crystal  symmetry  method  cell volume per atom [Å3/atom]  expt.
RbW2O6  Fd-3m  PET-MAD-S 1.6 (machine-learned potential)  15.2  -
Bi4S3Se3  Pm, No. 6  rVV10  27.8  -
Hf2Pd  I4/mmm, No. 139  PBEsol  18.8  volume 19.48 Å³/atom (diffraction)
FeSeS  Pmn21, No. 31  PBEsol  14.4  -